DFT results

[DFT-PBEsol] tin(II) tungstate in #109 (remark: doubtful): volume = 12.4 Å³/atom [expt.: SnWO4 (Pnna): volume 13.65 Å³/atom (diffraction)]
[DFT-PBEsol] molybdenum, at a pressure of 2.5 GPa: volume = 15.2 Å³/atom [expt.: Mo (Im-3m) at ambient pressure: volume 15.59 Å³/atom (diffraction)]
[DFT-PBEsol] InGaN₂ in #156: volume = 13.4 Å³/atom
[DFT (LDA)] SnPb₂S₂Se in #139, +1.5% biaxial strain parallel to (001): volume = 25.5 Å³/atom
[DFT (r2SCAN)] Zr₂VCN₂ in #156: volume = 11.2 Å³/atom
[GFN1-xTB (tight binding)] SiGe in #187: volume = 23.2 Å³/atom
[DFT-PBEsol] γ-TiCu in P4/nmm: volume = 13.8 Å³/atom [expt.: volume 14.22 Å³/atom (diffraction)]
[DFT-PBEsol] W₂Ta in #69: volume = 16.2 Å³/atom
[DFT-PBE] antifluorite dilithium sulfide, ε_[111] = -3%, uniaxial: volume = 15.2 Å³/atom [expt.: unstrained Li2S (Fm-3m): volume 15.62 Å³/atom (diffraction)]
[CHGNet 0.3.0 (machine-learned potential)] rock-salt scandium(III) nitride in #225, -3.6% biaxial strain parallel to (001): volume = 11.1 Å³/atom [expt.: unstrained ScN (Fm-3m): volume 10.94 Å³/atom (diffraction)]
[DFT-PBE] α-NaFeO2-type potassium bismuth disulfide: volume = 28.1 Å³/atom [expt.: volume 27.18 Å³/atom (293 K, diffraction)]
[PET-OMat-S (machine-learned potential)] rock-salt barium monosulfide in #225, +1.5% biaxial strain parallel to (111): volume = 34.2 Å³/atom [expt.: unstrained BaS (Fm-3m): volume 32.58 Å³/atom (diffraction)]
[PET-OMat-S+D3(BJ) (machine-learned potential)] brucite MgH2O2 in P-3m1, +0.5% uniaxial strain along [11-20]: volume = 7.9 Å³/atom [expt.: unstrained MgH2O2 (P-3m1): volume 8.15 Å³/atom (diffraction)]
[PBE+D3(BJ)] chalcopyrite silver aluminum ditelluride: volume = 30.6 Å³/atom [expt.: volume 29.31 Å³/atom (diffraction)]
[DFT (r2SCAN)] SnGe₄Si in #119: volume = 24.2 Å³/atom
[EAM (force field)] elemental tantalum in #229: volume = 18.0 Å³/atom [expt.: volume 18.01 Å³/atom (diffraction)]
[MS2] ZnCdSe₂ in #115: volume = 25.5 Å³/atom
[DFT-PBE] geikielite (magnesium titanium trioxide) in #148, at a pressure of 5 GPa: volume = 10.2 Å³/atom [expt.: MgTiO3 (R-3) at ambient pressure: volume 10.25 Å³/atom (diffraction)]
[DFT (r2SCAN)] Cu₂AgIr in #119: volume = 13.7 Å³/atom
[rigid-ion Morse (force field)] rock-salt zinc monoxide: volume = 9.1 Å³/atom [expt.: ZnO (P63mc): volume 11.90 Å³/atom (298 K, diffraction)]
[DFT-PBE] WC-type zirconium monotelluride: volume = 24.6 Å³/atom [expt.: volume 23.68 Å³/atom (diffraction)]
[DFT-PBEsol] Cu₂AlTi in #99: volume = 13.4 Å³/atom [expt.: Cu2AlTi (Fm-3m): volume 13.66 Å³/atom (diffraction)]
[TPSS] B3 aluminum monophosphide, -1.5% biaxial strain parallel to (001): volume = 20.4 Å³/atom
[DFT-PBEsol] bromellite (beryllium monoxide): volume = 6.9 Å³/atom [expt.: volume 6.90 Å³/atom (diffraction)]
[DFT-PBEsol] cadmium(II) telluride, +2.4% biaxial strain parallel to (001): volume = 34.8 Å³/atom [expt.: unstrained CdTe (F-43m): volume 34.01 Å³/atom (diffraction)]
[DFT-PBEsol] Al₂InN₃ in #119, -3% biaxial strain parallel to (001): volume = 11.7 Å³/atom
[GFN1-xTB (tight binding)] zinc-blende beryllium selenide, -2.25% biaxial strain parallel to (001): volume = 16.5 Å³/atom
[DFT-PBEsol] beta-sodium azide, ε_[0001] = +3%, uniaxial: volume = 14.6 Å³/atom
[DFT-PBE] AlTi₂C MAX phase in #194, +1.5% biaxial strain parallel to (0001): volume = 14.3 Å³/atom
[DFT-PBEsol] Al₂AsSb in #115, ε_[001] = +1.2%, uniaxial: volume = 26.1 Å³/atom
[SevenNet-l3i5 (machine-learned potential)] GaBP₂ in #115, +2% biaxial strain parallel to (001): volume = 15.3 Å³/atom
[LAK] aluminium: volume = 15.8 Å³/atom [expt.: volume 16.60 Å³/atom (diffraction)]